## ordered GaInSe1.5Te1.5 (P2/m)
DFT-LDA results
remark: doubtful: it relaxed to a cell whose proportions differ from the given one's by over 8%
average volume per atom: 25 A^3/atom

## CrB-type NbB, under biaxial strain of +1% in the (010) plane
PET-MAD-S 1.6 (machine-learned potential) results
average volume per atom: 12 A^3/atom
experimental value: unstrained NbB (Cmcm): volume = 11.39 Å³/atom (diffraction)